{"compound": "TiNb4C4", "space_group": "C2", "method": "r2SCAN", "V/N [A^3/atom]": 12.2}
{"compound": "Ag16Hg8CrSi7O32", "space_group": "P1", "method": "r2SCAN", "V/N [A^3/atom]": 14.3}
{"compound": "SnTi3", "space_group": "#221", "system": "spin polarization neglected", "method": "r2SCAN+rVV10", "V/N [A^3/atom]": 17.8}
{"compound": "CoMnP", "space_group": "#62", "method": "r2SCAN", "V/N [A^3/atom]": 11.3, "experimental value": "volume 11.68 Å³/atom (diffraction)"}
{"compound": "CsLa2CuSe4", "space_group": "Cmcm", "method": "r2SCAN+rVV10", "V/N [A^3/atom]": 30.0, "experimental value": "volume 29.83 Å³/atom (diffraction)"}
{"compound": "BaBAsO5", "space_group": "P3121", "method": "r2SCAN", "V/N [A^3/atom]": 13.8, "experimental value": "BaBAsO5 (P31): volume 13.54 Å³/atom (diffraction)"}
{"compound": "CdGeO3 ilmenite", "space_group": "R-3", "method": "r2SCAN", "V/N [A^3/atom]": 11.3, "experimental value": "CdGeO3 (C2/c): volume 13.41 Å³/atom (diffraction)"}
{"compound": "Pd2Sn3", "space_group": "P63/mmc", "method": "r2SCAN", "V/N [A^3/atom]": 21.5}
{"compound": "GaMn7N", "space_group": "#99", "method": "r2SCAN", "V/N [A^3/atom]": 13.5}
{"compound": "L12 YPt3", "space_group": "Pm-3m", "method": "r2SCAN", "V/N [A^3/atom]": 17.2, "experimental value": "volume 16.93 Å³/atom (diffraction)"}
{"compound": "In2ScTe4", "space_group": "#166", "method": "rev-vdW-DF2", "V/N [A^3/atom]": 34.2}
{"compound": "MoGa2O6", "space_group": "#136", "method": "r2SCAN+rVV10", "V/N [A^3/atom]": 10.2}
{"compound": "CoMg8Cu15O32", "space_group": "#12", "method": "r2SCAN+U", "V/N [A^3/atom]": 11.1}
{"compound": "BeTaB", "space_group": "#194", "method": "r2SCAN", "V/N [A^3/atom]": 9.9}
{"compound": "calcium metatantalate", "space_group": "#200", "method": "r2SCAN", "V/N [A^3/atom]": 13.1, "experimental value": "CaTa2O6 (Pnma): volume 12.41 Å³/atom (diffraction)"}
{"compound": "Ba2AsS3I", "space_group": "#62", "method": "r2SCAN+rVV10", "V/N [A^3/atom]": 30.0}
{"compound": "Ti4ScN4", "space_group": "#87", "method": "r2SCAN", "V/N [A^3/atom]": 10.9}
{"compound": "NbTi4N4", "space_group": "#87", "method": "r2SCAN", "V/N [A^3/atom]": 10.7}
{"compound": "AgSc2Ge2", "space_group": "#127", "method": "r2SCAN", "V/N [A^3/atom]": 18.7}
{"compound": "Ir4MnV3", "space_group": "#65", "method": "r2SCAN", "V/N [A^3/atom]": 13.7}
{"compound": "Ba3In2O6", "space_group": "I4/mmm", "method": "HSE06", "V/N [A^3/atom]": 17.3, "experimental value": "volume 17.29 Å³/atom (diffraction)"}
{"compound": "ordered Ba1.875Sr0.125SnO4", "space_group": "#8", "method": "r2SCANh", "V/N [A^3/atom]": 16.2}
{"compound": "ErTl3Se3", "space_group": "#11", "method": "r2SCAN", "V/N [A^3/atom]": 32.2}
{"compound": "NiZnGa4", "space_group": "I4/mcm", "method": "r2SCAN", "V/N [A^3/atom]": 15.2}